How well do first-principles methods describe LaNiSi2 (Cmcm)?

Debye temperature: calculated: r²SCAN 439 K | experiment: 451 K (calorimetric, low-temperature heat capacity)